DFT results

crystal & symmetry & system & theory & remark & result & observed \\
\hline
perovskite GdMnO$_{3}$ & - & - & r2SCAN & - & calculated density 7.46 g/cm³; ΔE vs. competing phases -41 meV atom⁻¹; cohesive energy (E$_{coh}$) 6.13 eV per atom & - \\
monoclinic WMn$_{8}$Ni$_{9}$Al$_{18}$ & C2/m & (1 1 0) surface & r2SCAN & - & surface energy per unit area 1.90 J m⁻² & - \\
C15 CaRh$_{2}$ & - & - & r2SCAN+rVV10 & - & volume per atom 17.4 Å³/atom & - \\
orthorhombic HfTe$_{5}$ & Cmcm & - & r2SCAN+rVV10 & - & calculated density 6.72 g/cm³; ΔE vs. competing phases -13 meV atom⁻¹; cohesive energy (E$_{coh}$) 3.70 eV per atom; electronic density of states at the Fermi level N(E$_{F}$) 0.04 per eV per atom & density 6.806 g/cm³ (298 K, pycnometry) \\
BaLaGaO4 & P212121 & - & r2SCAN+rVV10 & - & volume per atom 15.2 Å³/atom & volume 15.42 Å³/atom (diffraction) \\
tetragonal Ba$_{2}$Fe$_{2}$OS$_{2}$F$_{2}$ & I4/mmm & - & r2SCANh & - & net magnetization 0.00 Bohr magnetons per atom & - \\
perovskite SrTaO$_{2}$N & I4/mcm & - & r2SCAN & - & shear modulus G 133 GPa; modulus of elasticity in tension 325 GPa & - \\
NbCuSi2 & P4/nmm & - & r2SCAN & - & calculated density 6.32 g/cm³; ΔE vs. competing phases -34 meV atom⁻¹; cohesive energy (E$_{coh}$) 5.37 eV per atom; electronic density of states at the Fermi level N(E$_{F}$) 0.15 per eV per atom & - \\
Föppl-structure Li$_{2}$O$_{2}$ & - & (10-11) surface & r2SCAN & - & surface energy per unit area 0.89 J m⁻² & - \\
rhombohedral ordered CdTe$_{0.25}$S$_{0.75}$ & R3m & (11-20) surface & r2SCAN & - & r2SCAN E$_{ads}$(H$_{2}$, molecular) -0.06 eV & - \\
rhombohedral ordered PbSe$_{0.25}$S$_{0.75}$ & R-3m & - & r2SCAN+rVV10 & - & heat of formation -0.67 eV per atom & - \\
trigonal Sb$_{4}$AsTe$_{7}$ & P-3m1 & - & r2SCAN+rVV10 & - & volume per atom 31.5 Å³/atom & - \\
hexagonal Ti$_{3}$InC$_{2}$ & P6$_{3}$/mmc & - & PBEsol & - & shear modulus G 121 GPa; modulus of elasticity in tension 292 GPa & - \\
triclinic Mn$_{17}$Fe$_{13}$O$_{40}$ & P-1 & - & r2SCAN+U & - & volume per atom 11.1 Å³/atom & - \\
Hf2MoC3 & P-3m1 & - & r2SCAN & - & volume per atom 11.7 Å³/atom & - \\
monoclinic Sr$_{2}$GeTe$_{2}$S$_{2}$ & P2$_{1}$/m & - & r2SCAN+rVV10 & - & shear modulus G 20 GPa; modulus of elasticity in tension 51 GPa & - \\
monoclinic Gd$_{7}$YMo$_{12}$O$_{48}$ & Cm & - & r2SCAN & the magnetic order is undecided & net magnetization 0.10 Bohr magnetons per atom & - \\
3C-SiC & F-43m & iron on the silicon site ($\mathrm{Fe_{Si}}$) & r2SCAN, against HSE06's band edges & - & donor ionization energy ΔE$_{D}$ from the conduction band edge 1.22 eV; acceptor level above the VBM 1.55 eV & - \\
monoclinic TlCl$_{3}$ & C2/m & nonmagnetic calculation & r2SCAN+rVV10 & - & heat of formation -0.93 eV per atom & TlCl3 (C2/m): formation enthalpy -315.1 kJ/mol (298.15 K) \\
orthorhombic LiRhBi$_{2}$ & Cmcm & - & r2SCAN & - & volume per atom 23.3 Å³/atom & - \\
monoclinic AsS$_{2}$ & C2 & - & optB86b-vdW & - & interlayer slip barrier per unit area 4.09 meV/Å²; interlayer sliding barrier (at the harder gap if there are two) 4.09 meV/Å² & - \\
tetragonal TiTa$_{4}$Nb$_{4}$ & I4/mmm & (1 1 0) surface & the study of adsorption in HSE06+D4 (starting from r2SCAN's structures) & - & energy change on hydrogen adsorption using the HSE06 hybrid functional with Grimme's D4 dispersion -1.18 eV & - \\
tetragonal Sc$_{2}$MgCu$_{3}$ & P4/mmm & - & r2SCAN & - & shear modulus G 42 GPa; modulus of elasticity in tension 109 GPa & - \\
triclinic RhHf$_{7}$Zr$_{8}$O$_{32}$ & P1 & - & r2SCAN & the magnetic order is undecided & net magnetization 0.02 Bohr magnetons per atom & - \\
monoclinic Ti(SeO$_{3}$)$_{2}$ & P2$_{1}$/c & - & r2SCAN & - & heat of formation -1.63 eV per atom & - \\
tetragonal Sc$_{4}$CSb$_{2}$ & I4/mmm & - & r2SCAN+rVV10 & the magnetic order is undecided & net magnetization 0.17 Bohr magnetons per atom & - \\
triclinic Mn$_{3}$MoS$_{6}$ & P-1 & (-2 1 3) surface & RPBE & - & *CO adsorption energy ΔE from RPBE -0.50 eV & - \\
BaSe2S & P-421m & - & r2SCAN & - & calculated density 4.82 g/cm³; ΔE vs. competing phases 47 meV atom⁻¹; cohesive energy (E$_{coh}$) 3.72 eV per atom & - \\
tetragonal CaPt$_{4}$Ga$_{2}$ & P4$_{2}$/mnm & - & PBEsol & - & shear modulus G 53 GPa; modulus of elasticity in tension 145 GPa & - \\
trigonal Ir$_{3}$Si$_{2}$ & P-3m1 & - & r2SCAN, Reuss's bound at 300 K & - & Reuss bulk modulus K$_{R}$ at 300 K (r2SCAN) 247.8 GPa & - \\
tetragonal TaMo$_{4}$ & I4/m & - & r2SCAN & - & mean energy for a set of vacant lattice sites 3.80 eV & - \\
rhombohedral ScCu$_{17}$Ag & R3m & - & r2SCAN & - & net magnetization 0.00 Bohr magnetons per atom & - \\